* La2O6PbZr (space group P2_1/c): SevenNet-0+D3(BJ) (machine-learned potential) (remark: without LO-TO splitting) maximum zone-center phonon frequency (no LO-TO splitting) 665 cm-1
* cubic molybdenum(VI) oxide: PBEsol (remark: without LO-TO splitting) maximum zone-center phonon frequency (no LO-TO splitting) 538 cm-1 [experiment: MoO3 (Pnma): highest zone-centre phonon 1000 cm⁻¹ (298 K, b_u Mo-O1 stretch, infrared spectroscopy)]
* O4SiTe (space group Cmmm): MACE-MPA-0+D3(BJ) (machine-learned potential) (remark: without LO-TO splitting) maximum zone-center phonon frequency (no LO-TO splitting) 767 cm-1
* C4Ta5V (space group P-3m1): PET-OMat-S (machine-learned potential) (remark: without LO-TO splitting) maximum zone-center phonon frequency (no LO-TO splitting) 659 cm-1
* 3R-MoSSe (space group R3m), +2% [11-20] uniaxial strain: vdW-DF2 (remark: without LO-TO splitting) maximum zone-center phonon frequency (no LO-TO splitting) 387 cm-1 [experiment: MoSSe (Janus 2H-type monolayer, P3m1): highest zone-centre phonon 441 cm⁻¹ (monolayer, 298 K, Raman)]
* InN4ScY2 (space group Cm): r2SCAN (remark: without LO-TO splitting) maximum zone-center phonon frequency (no LO-TO splitting) 600 cm-1
* rutile (titanium dioxide), biaxially strained by +2.4% in the (001) plane, cell otherwise fixed: PBEsol (remark: without LO-TO splitting) maximum zone-center phonon frequency (no LO-TO splitting) 738 cm-1 [experiment: unstrained TiO2 (rutile, P42/mnm): highest zone-centre phonon 826 cm⁻¹ (B2g, highest Raman-active mode)]
* ordered Mg0.25Zn0.75S (space group P3m1), +3% isotropic strain within the (0001) plane: MACE-MPA-0+D3(BJ) (machine-learned potential) (remark: without LO-TO splitting) maximum zone-center phonon frequency (no LO-TO splitting) 354 cm-1
* ordered In1.5Al0.5O3 (space group Cm): MACE-MPA-0 (machine-learned potential) (remark: without LO-TO splitting) maximum zone-center phonon frequency (no LO-TO splitting) 669 cm-1
* CdIn4Se8Zn (space group C2): PET-OMat-S+D3(BJ) (machine-learned potential) (remark: without LO-TO splitting) maximum zone-center phonon frequency (no LO-TO splitting) 219 cm-1
* Ga3AlAs4 (space group P3m1), +2.4% uniaxial strain along [0001]: r2SCAN (remark: without LO-TO splitting) maximum zone-center phonon frequency (no LO-TO splitting) 359 cm-1
* ordered Sc0.5In0.5N (space group P4/mmm): SevenNet-0 (machine-learned potential) (remark: without LO-TO splitting) maximum zone-center phonon frequency (no LO-TO splitting) 445 cm-1
* AlB2-type MgB2 (space group P6/mmm): BLYP (remark: without LO-TO splitting) maximum zone-center phonon frequency (no LO-TO splitting) 684 cm-1
* Ba2O6ScTa (space group P4/mmm), -1.2% isotropic strain within the (001) plane: PBE (remark: without LO-TO splitting) maximum zone-center phonon frequency (no LO-TO splitting) 707 cm-1
* AgMg2Zn (space group Fm-3m): rev-vdW-DF2 (remark: doubtful; without LO-TO splitting) maximum zone-center phonon frequency (no LO-TO splitting) 277 cm-1
* δ-hafnium nitride, 1.5 GPa: PBEsol (remark: without LO-TO splitting) maximum zone-center phonon frequency (no LO-TO splitting) 509 cm-1